With MACE-MPA-0 (machine-learned potential), we obtain for Zr2Ti2MoC4 (space group Cm) a v_t (polycrystal) of 4.575 km/s and a θ_D from the mean sound velocity of 649.0 K.
Calculations on a neutral Hg vacancy (site 1 of 2) in MgHgSe2 (space group P1) (32-atom cell, from the pure elements) with AM05 (remark: doubtful: it includes the strain energy of another functional's geometry) yield a formation energy E_f of 1.48 eV.
With HSE06, we obtain for a (100) film of Sc4SiPS2 (about 10 Å thick) a calculated VBM–CBM gap of 0.00 eV.
Calculations on the (100) face of UCoP2 (space group P4/nmm) (5.5 Å slab) with PBEsol yield an average nearest-neighbor distance of 2.392 angstrom, a z_max − z_min of the slab's atomic positions of 3.796 angstrom and a separation of the closest pair of atoms of 2.144 angstrom.
Calculations on the (10-10) face of Mg2Pd3Sn (space group P-3m1) (11.7 Å slab) with PBEsol yield a surface energy γ of 1.26 J m-2.
Calculations on a neutral magnesium-on-ruthenium antisite (MgRu) in Mg2RuH6 (space group Fm-3m) (72-atom supercell, referenced to the pure elements) with PBEsol yield a formation energy E_f of 4.00 eV.
Calculations on the (010) face of MnBiO4 (space group Cmmm) (13.5 Å slab) with HSE06 yield a calculated VBM–CBM gap of 0.00 eV.
Calculations on theta-aluminium oxide (space group C2/m) with PBEsol yield a mean atomic volume of 9.4 Å^3/atom. When it is measured, the volume is 9.37 Å³/atom (diffraction).
With optB88-vdW, we obtain for Sc2Zr2O7 (space group C2/m) a m_e* of 1.00 m_0.
With HSE06, we obtain for Ir3Co4Pt (space group P4mm) a calculated VBM–CBM gap of 0.00 eV.
Calculations on BiSbAs2 (space group R3m) with HISS yield an electronic DOS in a window of about ±0.4 eV centered on the Fermi energy of 0.115 states/eV per atom.
Calculations on the (100) face of HfTaNb (space group I4mm) (8.4 Å slab) with rVV10 yield a calculated VBM–CBM gap of 0.00 eV.
Calculations on YErNi6Si4 (space group P6/mmm) with PET-OMat-S (machine-learned potential) (remark: not the ground state) yield an elastic tensor component C44 of 81.51 GPa, a Γ-point frequency of the computational cell's topmost phonon branch of 431.6 cm^-1, an E_mix (ref. YNi3Si2 and ErNi3Si2, both P6/mmm) of 0.171 meV per atom, a Poisson's ratio (Voigt–Reuss–Hill average) of 0.286, a polycrystalline longitudinal sound velocity of 5.926 km/s and a v_t (polycrystal) of 3.244 km/s.
Calculations on Ca3Mg2In3 (space group Immm) with PET-OMat-S (machine-learned potential) yield a Voigt–Reuss–Hill shear modulus of 21.01 GPa, an isotropic Young's modulus in the Voigt–Reuss–Hill (VRH) scheme of 52.06 GPa, a Poisson's ratio (Voigt–Reuss–Hill average) of 0.239, a polycrystalline longitudinal sound velocity of 3.941 km/s, a v_t (polycrystal) of 2.308 km/s and a θ_D from the mean sound velocity of 253.9 K.
With TM, we obtain for tungsten incorporated on the tantalum sublattice (WTa) in TaIrSi (space group Pnma) (1 out of 8) an electronic DOS in a window of about ±0.4 eV centered on the Fermi energy of 0.355 states/eV per atom.
With r²SCAN, we obtain for Hf2SnSiO8 (space group Imm2) a reciprocal of the direction-averaged inverse hole effective mass of 1.694 m_0, a Voigt–Reuss–Hill shear modulus of 107.8 GPa, an isotropic Young's modulus in the Voigt–Reuss–Hill (VRH) scheme of 280.0 GPa, an E_mix (ref. Sn3SiO8 and Hf3SiO8, both Immm) of 18.86 meV per atom, a Poisson's ratio (Voigt–Reuss–Hill average) of 0.299 and a polycrystalline longitudinal sound velocity of 6.923 km/s.